{"formula": "titanium-doped tetragonal-phase HfO2 (P42/nmc), doping level 3.12% of cation sites", "case": "fully relaxed, single Hf31TiO64 SQS", "xc": "r2SCAN+rVV10", "remark": "not checked against measurements", "theoretical band gap Eg (counting any defect levels) [eV]": 3.94}
{"formula": "polar o-HfO2 with 6.25% of the cations replaced by Ce", "case": "(111) film, -1% biaxial strain, Hf30Ce2O64 SQS cell, homogeneous polarization switching via Pbcm with O crossing the cation planes", "xc": "HSE06 on r2SCAN+rVV10 geometries", "theoretical band gap Eg (at the transition state) [eV]": 3.97}
{"formula": "P42/nmc tetragonal ZrO2, Be on 9.38% of cation sites, compensating O vacancies on 4.69% of O sites", "case": "fully relaxed, single Zr29Be3O61 SQS", "xc": "LDA", "remark": "not checked against measurements; the tetragonal cell is distorted, and is tetragonal only on average", "theoretical band gap Eg (counting any defect levels) [eV]": 3.90}
{"formula": "perovskite-phase CaTiO3 with La occupying 4 of the Ca sites and Al occupying 4 of the Ti sites in 8 formula units", "case": "one quasirandom arrangement, vanishing stress tensor, sp. gr. P1", "xc": "r2SCAN+rVV10", "remark": "not checked against measurements", "theoretical band gap Eg [eV]": 2.82}
{"formula": "wurtzite AlN alloyed with Zn and Ti at 8.33% and 8.33% of the cation sites, respectively", "case": "(0001)-oriented film at -2% biaxial strain, single Al40Zn4Ti4N48 special quasirandom structure", "xc": "r2SCAN", "remark": "the same calculation in HSE06 missed its lab check", "theoretical band gap Eg (counting any defect levels) [eV]": 2.07}
{"formula": "single-layer Ga2Se3 with an α-In2Se3-type structure", "case": "-1% in-plane biaxial strain, relaxed starting from a polar phase, metal coordination number 4 in the lower sublayer and 6 in the upper", "xc": "r2SCAN+rVV10", "remark": "not checked against measurements", "theoretical band gap Eg [eV]": 1.43}
{"formula": "polar orthorhombic Hf0.5Zr0.5O2 (space group Pca2_1) with 12.5% of the cations replaced by In and 12.5% by Ta", "case": "no applied stress, one quasirandom Hf12Zr12In4Ta4O64 supercell, lowest-energy route found for polarity inversion of 32 f.u., path unconstrained", "xc": "HSE06 on r2SCAN+rVV10 geometries", "theoretical band gap Eg (at the transition state) [eV]": 5.33}
{"formula": "polar orthorhombic (Pca21) ZrO2 with Mg on 3.12% of the cation sites and compensating vacancies on 1.56% of the O sites", "case": "(111) film at +2% biaxial strain, one quasi-random Zr31MgO63 cell, lowest unconstrained path found for polarization reversal in 32 formula units", "xc": "HSE06 on r2SCAN+rVV10 geometries", "theoretical band gap Eg (at the transition state) [eV]": 5.53}
{"formula": "antipolar orthorhombic (Pbca) HfO2 with Y on 6.25% of the cation sites, compensating vacancies on 1.56% of the O sites and uncompensated vacancies on 1.56% of the O sites", "case": "stress-free, one quasi-random Hf30Y2O62 cell", "xc": "r2SCAN", "remark": "not checked against measurements", "theoretical band gap Eg (counting any defect levels) [eV]": 1.73}
{"formula": "Ruddlesden-Popper Sr3Ti2O7 with 2 Pb for Sr in 2 formula units", "case": "lowest arrangement found, stress-free, space group P-1", "xc": "HSE06 on r2SCAN+rVV10 geometries", "remark": "not checked against measurements", "theoretical band gap Eg [eV]": 2.88}
{"formula": "Zn-Ta co-doped h-BN-like AlN (8.33% Zn, 4.17% Ta of cation sites), constrained to be planar", "case": "fully relaxed, single Al42Zn4Ta2N48 SQS", "xc": "HSE06 on r2SCAN+rVV10 geometries", "remark": "this method missed its lab check", "theoretical band gap Eg (counting any defect levels) [eV]": 2.94}
{"formula": "polar orthorhombic (Pca21) Hf0.5Zr0.5O2 with Ga on 6.25% of the cation sites and compensating vacancies on 1.56% of the O sites", "case": "(111)-oriented film at 0% biaxial strain, single Hf15Zr15Ga2O63 special quasirandom structure", "xc": "HSE06 on r2SCAN+rVV10 geometries", "remark": "not checked against measurements", "theoretical band gap Eg (counting any defect levels) [eV]": 5.15}
{"formula": "P42/nmc tetragonal ZrO2, Ga on 12.5% of cation sites, compensating O vacancies on 3.12% of O sites", "case": "epitaxially strained to the (111) plane of the polar phase at +2% biaxial strain, in its own lowest-energy orientation, single Zr28Ga4O62 SQS", "xc": "LDA", "remark": "not checked against measurements; the tetragonal cell is distorted, and is tetragonal only on average", "theoretical band gap Eg (counting any defect levels) [eV]": 3.81}
{"formula": "polar orthorhombic (Pca21) ZrO2 with Y on 6.25% of the cation sites and compensating vacancies on 1.56% of the O sites", "case": "(111) film at +2% biaxial strain, one quasi-random Zr30Y2O63 cell, uniform polarization reversal with oxygen crossing the cation planes, through Pbcm", "xc": "HSE06 on r2SCAN+rVV10 geometries", "theoretical band gap Eg (at the transition state) [eV]": 4.79}
{"formula": "polar orthorhombic (Pca21) HfO2 with Y on 6.25% of the cation sites and compensating vacancies on 1.56% of the O sites", "case": "stress-free, single Hf30Y2O63 special quasirandom structure, collective polarization reversal through the Pbcm intermediate with oxygen crossing the cation planes", "xc": "HSE06 on r2SCAN+rVV10 geometries", "theoretical band gap Eg (at the transition state) [eV]": 4.81}
{"formula": "yttrium and tantalum co-doped Hf0.5Zr0.5O2, monoclinic P21/c polymorph, 12.5% and 12.5% of cation sites respectively", "case": "fully relaxed, single Hf12Zr12Y4Ta4O64 SQS", "xc": "HSE06 on r2SCAN+rVV10 geometries", "remark": "not checked against measurements", "theoretical band gap Eg (counting any defect levels) [eV]": 5.02}
{"formula": "an SnS-type monolayer of SnS", "case": "at +4% strain along the armchair axis with the other axis held, relaxed from a polar start", "xc": "HSE06 on r2SCAN+rVV10 geometries", "remark": "not checked against measurements", "theoretical band gap Eg [eV]": 2.27}
{"formula": "rutile TiO2 with 2 La_Ti and 1 V_O per 8-f.u. cell", "case": "most stable candidate in the search, +2% biaxially strained (001) layer with P1 symmetry", "xc": "HSE06 on r2SCAN+rVV10 geometries", "remark": "not checked against measurements; the rutile cell is partly reconstructed", "theoretical band gap Eg [eV]": 4.27}
{"formula": "an 8-layer stack of WS2 in AbA BcB CaC AbA BcB CaC AbA BcB stacking", "case": "sites lettered from the bottom, anions in capitals", "xc": "optB86b-vdW", "remark": "not checked against measurements", "theoretical band gap Eg [eV]": 0.89}
{"formula": "tetragonal (P42/nmc) Hf0.5Zr0.5O2 with Gd on 12.5% of the cation sites and Ta on 12.5% of the cation sites", "case": "stress-free, one quasi-random Hf12Zr12Gd4Ta4O64 cell", "xc": "HSE06", "remark": "not checked against measurements; the tetragonal cell is distorted, and is tetragonal only on average; 4f levels left out", "theoretical band gap Eg (counting any defect levels) [eV]": 5.48}
{"formula": "TbScO3", "sg": "Pnma", "measured": "TbScO3 (Pnma): band gap 5.61 eV (film, ellipsometry)", "xc": "LDA", "remark": "this method missed its lab check; 4f levels left out", "theoretical band gap Eg [eV]": 4.49}
{"formula": "polar orthorhombic (Pca21) Hf0.5Zr0.5O2 with Ca on 3.12% of the cation sites and compensating vacancies on 1.56% of the O sites", "case": "(001)-oriented film at 0% biaxial strain, single Zr16Hf15CaO63 special quasirandom structure", "xc": "HSE06 on r2SCAN+rVV10 geometries", "remark": "not checked against measurements", "theoretical band gap Eg (counting any defect levels) [eV]": 5.11}
{"formula": "bilayer SnSe2 stacked AbC AcB with one layer rotated in plane by 180°", "case": "-4% in-plane biaxial strain, sites labeled bottom to top, uppercase for anions and lowercase for cations", "xc": "HSE06 on r2SCAN+rVV10 geometries", "remark": "not checked against measurements", "theoretical band gap Eg [eV]": 1.10}
{"formula": "rutile TiO2/SiO2 (001) superlattice", "case": "1 and 3 cation planes in turn, stress-free, space group Cmmm", "xc": "HSE06 on r2SCAN+rVV10 geometries", "remark": "not checked against measurements", "theoretical band gap Eg [eV]": 3.64}
{"formula": "polar orthorhombic (Pca21) Hf0.5Zr0.5O2 with Cr on 6.25% of the cation sites and compensating vacancies on 1.56% of the O sites", "case": "stress-free, one quasi-random Hf15Zr15Cr2O63 cell, uniform polarization reversal through the tetragonal structure", "xc": "HSE06 on r2SCAN+rVV10 geometries", "remark": "the tetragonal structure is distorted", "theoretical band gap Eg (at the transition state) [eV]": 3.75}
{"formula": "layered hexagonal (held flat) GaN with Ca on 4.17% of the cation sites and Si on 4.17% of the cation sites", "case": "stress-free, one quasi-random Ga44Ca2Si2N48 cell", "xc": "HSE06 on r2SCAN+rVV10 geometries", "remark": "this method missed its lab check", "theoretical band gap Eg (counting any defect levels) [eV]": 2.67}
{"formula": "an antiparallel bilayer of PtSe2 on HfSe2 in AbC AcB stacking", "case": "sites lettered from the bottom, anions in capitals, strained to a common lattice", "xc": "optB86b-vdW", "remark": "not checked against measurements", "theoretical band gap Eg [eV]": 0.44}
{"formula": "tin-doped HfO2, orthorhombic, space group Pbcn (No. 60), 12.5% cation-site doping", "case": "fully relaxed, single Hf28Sn4O64 SQS", "xc": "HSE06 on r2SCAN+rVV10 geometries", "remark": "not checked against measurements", "theoretical band gap Eg (counting any defect levels) [eV]": 5.90}
{"formula": "(In, Cl) co-doped anatase TiO2 (1 In_Ti + 1 Cl_O in 8 f.u.)", "case": "lowest-energy configuration found, zero stress, space group P1", "xc": "DD-PBE0 on r2SCAN+rVV10 geometries", "remark": "not checked against measurements; functionals give different forms of the anatase cell", "theoretical band gap Eg [eV]": 4.12}
{"formula": "NaCl-type Al0.75Sc0.25N with Si on 12.5% of cation sites, compensated by 4.17% cation-site vacancies", "case": "fully relaxed, single Al28Sc12Si6N48 SQS", "xc": "HSE06 on r2SCAN+rVV10 geometries", "remark": "this method missed its lab check", "theoretical band gap Eg (counting any defect levels) [eV]": 2.82}
{"formula": "Ga-substituted Al0.75Sc0.25N in the layered hexagonal phase, kept flat, with Ga at 50% cation-site occupancy", "case": "fully relaxed, single Ga24Sc12Al12N48 SQS", "xc": "HSE06 on r2SCAN+rVV10 geometries", "remark": "this method missed its lab check", "theoretical band gap Eg (counting any defect levels) [eV]": 3.19}
{"formula": "wurtzite ZnO with Li on 25% of the cation sites and Ga on 25% of the cation sites", "case": "stress-free, one quasi-random Zn24Li12Ga12O48 cell", "xc": "PBEsol", "remark": "the same calculation in HSE06 missed its lab check", "theoretical band gap Eg (counting any defect levels) [eV]": 0.68}